Simulation summary

cubic Sc2O3 (Ia-3) by r2SCAN => conduction-band effective mass 1.15 m_e
Cu7In3 (C2), -2% uniaxial strain along [010] by PBE => computed E$_{g}$ 0.00 eV
Co$_{7}$PtGe$_{7}$Si (#8) by PBEsol => cell parameter a 12.06 Å, lattice parameter b 6.444 Å, c 5.337 Å, D$_{calc}$ 9.158 g/cm³, average nearest-neighbor distance ⟨d$_{NN}$⟩ 2.316 Å, cell angle beta (conventional cell) 90.41 degrees
Fe3NiB2 (Fmm2), -3% uniaxial strain along [001], other dimensions held by PBEsol => DOS near E$_{F}$ (about ±0.2 eV) 0.804 states/eV per atom, degree of spin polarisation around E$_{F}$ -22.64 %, largest atomic spin magnetic moment 1.928 μB, stress along the uniaxial loading direction (positive for tension) -14.59 GPa
auricupride (Cu$_{3}$Au), on the lattice of PdCu3 by PBE (remark: without LO-TO splitting) => ω$_{max}$(Γ) 231 cm-1
SnGeSe$_{2}$, nanosheet by PBEsol => lowest q = 0 optical phonon frequency ν$_{opt}$ (minus sign if imaginary) 58.52 cm-1
In5AlP6 (Pm), +1% biaxial strain in the (001) plane by PBE => conduction-band effective mass 0.06 m_e
NiFe (P4/mmm) by EAM (force field) => volume per atom 11.3 Å³ per atom
Al$_{2}$B$_{3}$N$_{5}$ (#5), +3% biaxial strain in the (001) plane, other dimensions held by PBEsol => directional harmonic mean hole mass ⟨1/m$_{h}$*⟩⁻¹ 0.639 m_e, strain energy per atom 26.88 meV per atom, mean in-plane normal stress in the tension-positive convention 18.34 GPa
ScLu2AlO6 (R3) by SevenNet-l3i5 (machine-learned potential) => compression modulus 170 GPa
Pd$_{4}$GeTi (#187), on the lattice of Pd4GeSn by PBEsol => DOS near E$_{F}$ (about ±0.2 eV) 0.760 states/eV per atom
TiZrPb$_{2}$O$_{6}$ (#25), +4.5% biaxial strain in the (001) plane, other dimensions held by LDA (remark: doubtful: the cells may differ in a second way, such as a distortion that only some of them made, so their differences needn't come from the stated change) => conduction-band effective mass 0.36 m_e
Zn$_{4}$SSe$_{2}$Te (#40) by HSE06@PBE => computed E$_{g}$ 2.00 eV
MoWS$_{4}$ (#187), +0.5% biaxial strain in the (0001) plane by LDA => conduction-band effective mass 0.55 m_e
Sn$_{4}$S$_{5}$Se$_{3}$ (#8) by PBEsol => formation energy from the elements -0.39 eV/atom
Zr$_{3}$SrBa$_{2}$O$_{9}$ (#25) by rigid-ion Morse (force field) (remark: doubtful; without LO-TO splitting) => ω$_{max}$(Γ) 880 cm-1
ZnMg$_{2}$O$_{3}$ (#12) by MACE-MPA-0 (machine-learned potential) => volume per atom 9.8 Å³ per atom
AuCrS2 (R-3m) by PBEsol (remark: not the ground state) => largest atomic spin magnetic moment 2.644 μB
Co$_{2}$Nb (#227) by LDA => volume per atom 11.9 Å³ per atom; vs experimental value: volume 12.95 Å³/atom (diffraction)
Hf$_{2}$ZrPb$_{3}$O$_{9}$ (#123) by HSE06 => computed E$_{g}$ 3.52 eV
VCaAsO$_{6}$ (#8), +1% biaxial strain in the (001) plane by LDA (remark: doubtful) => conduction-band effective mass 4.47 m_e
Cu$_{2}$SSe (#187), at 12 GPa by PBE => volumetric strain -11.82 %
Ta$_{3}$NbSi$_{4}$ (#47) by PBE => DOS near E$_{F}$ (about ±0.2 eV) 0.404 states/eV per atom
Cd$_{4}$S$_{2}$TeSe (#1) by PBE0@PBE => computed E$_{g}$ 2.00 eV
ReO3-type ScF$_{3}$ by PBE => formation energy from the elements -3.97 eV/atom; vs experimental value: formation enthalpy -389.4 kcal/mol (298 K)
Ga2B3N3Sb2 (Cm) by PBE => DOS near E$_{F}$ (about ±0.2 eV) 0.175 states/eV per atom
Cu$_{3}$NaS$_{2}$ (#12) by PET-MAD-S 1.6 (machine-learned potential) (remark: without LO-TO splitting) => ω$_{max}$(Γ) 314 cm-1
HfMgSi$_{2}$O$_{7}$ (#5) by LAK => directional harmonic mean hole mass ⟨1/m$_{h}$*⟩⁻¹ 2.651 m_e
PdFe (#221) by PBE (remark: not the ground state) => DOS near E$_{F}$ (about ±0.2 eV) 1.426 states/eV per atom, Fermi-surface average of v$_{F}$ 2.813 10⁵ m/s, degree of spin polarisation around E$_{F}$ -82.25 %, largest atomic spin magnetic moment 3.124 μB, E − E(CuPt-type) 47.20 meV per atom; vs experimental value: PdFe (CuAu (L1_0) type, ordered, P4/mmm): ordered moment 2.9 μB (for Fe, extrapolated to 0 K, neutron diffraction and magnetization)
AlCu$_{2}$Co (#166) by PBE => total magnetic moment per atom 0.41 Bohr magnetons per atom
rutile TiO$_{2}$ (#136) by GW (G0W0@PBE) => computed lowest direct band-gap energy E$_{dir}$ 3.133 eV; vs experimental value: smallest direct gap 3.2 eV (rutile)
Ta2Nb2WP5 (R-3m) by PET-OMat-S (machine-learned potential) => volume per atom 16.2 Å³ per atom